DFT results

Compound & Symmetry & Case & Functional & Volume [Å³/atom] & measured \\
\hline
K2PtC2 & P-3m1 & -1% biaxial strain in the (0001) plane & PET-OMat-S+D3(BJ) (machine-learned potential) & 23 & - \\
CdLa2Si & Amm2, orthorhombic & - & DFT (PBE) & 29 & - \\
AgTlSe2 & I-42d & at 1.5 GPa & DFT (PBEsol) & 28 & AgTlSe2 (P-31m) at ambient pressure: volume 28.01 Å³/atom (diffraction) \\
Fe2PI & R-3m, rhombohedral & - & DFT (PBEsol) & 15 & - \\
CoCu3Al3 & R3m & +2.4% biaxial strain in the (0001) plane & MACE-MPA-0 (machine-learned potential) & 13 & - \\
V2S5 & I4/mmm, tetragonal & - & DFT (PBEsol) & 28 & - \\
In6GeS & P-6m2, hexagonal & - & DFT (PBE) & 32 & - \\
Cu3Ni & Pmmm, orthorhombic & - & MEAM (force field) & 12 & - \\
AlInCdO4 & R3m, rhombohedral & (0001) biaxial strain, ε = +0.75% & LAK & 13 & - \\
NiPt2Fe & P4/mmm, tetragonal & under uniaxial strain of +2% in the [001] direction & EAM (force field) & 13 & - \\
Sb2Te2S & R3m, rhombohedral & - & rev-vdW-DF2 & 30 & - \\
PdNi & P-3m1, trigonal & - & SevenNet-l3i5 (machine-learned potential) & 14 & - \\
InAlN2 & P3m1 & -1.5% uniaxial strain along [0001] & DFT (PBEsol) & 13 & - \\
TaTi2 & P3m1, trigonal & - & EAM (force field) & 18 & - \\
SrHfP2 & R-3m & at 1 GPa & DFT (PBEsol) & 22 & - \\
Bi2Pd3Se2 & C2/m, monoclinic & - & DFT (PBE) & 23 & - \\
Ba3Si6N2O12 & P-3, trigonal & - & DFT (PBEsol) & 14 & - \\
hcp Hf & P63/mmc, hexagonal & - & LAK & 23 & volume 22.38 Å³/atom (diffraction) \\
AlB3N4 & Pmm2, orthorhombic & external pressure of 3 GPa & PBE+D3(BJ) & 10 & - \\
wurtzite BeTe & - & (0001) biaxial strain, ε = -1.2% & DFT (PBE) & 22 & - \\
GeTiO3 & Pm-3m & - & LAK & 12 & - \\
Nb2Hf3N5 & R-3m, rhombohedral & external pressure of 3 GPa & r2SCAN meta-GGA & 11 & - \\
Mo2S3Se & Imm2 & +1.5% biaxial strain in the (001) plane & PBE+D3(BJ) & 18 & - \\
8H-ZnS & P63mc, hexagonal & (0001) biaxial strain, ε = -3% & PET-OMAD-S (machine-learned potential) & 18 & unstrained ZnS (8-layer polytype, P63mc): volume 19.71 Å³/atom (diffraction) \\
YGa3In2N6 & P3m1, trigonal & (0001) biaxial strain, ε = +0.75% & PET-MAD-S 1.6+D3(BJ) (machine-learned potential) & 14 & - \\
MgZnO2 & P3m1 & -1.5% biaxial strain in the (0001) plane & PET-OMat-S (machine-learned potential) & 12 & - \\
GaAl3O6 & R3 & - & SevenNet-l3i5+D3(BJ) (machine-learned potential) & 9 & - \\
NbP & I41md, tetragonal & - & DFT (PBE) & 16 & - \\
GaAl3S6 & R3 & +0.8% biaxial strain in the (0001) plane & DFT (PBE) & 18 & - \\
WTeO6 & R-3, rhombohedral & - & DFT (PBE) & 13 & - \\
MoVSiN & R3m, rhombohedral & external pressure of 1.5 GPa & DFT (PBEsol) & 11 & - \\
hcp Pd & P63/mmc & -1% biaxial strain in the (10-10) plane & r2SCAN meta-GGA & 15 & unstrained Pd (Fm-3m): volume 14.75 Å³/atom (diffraction) \\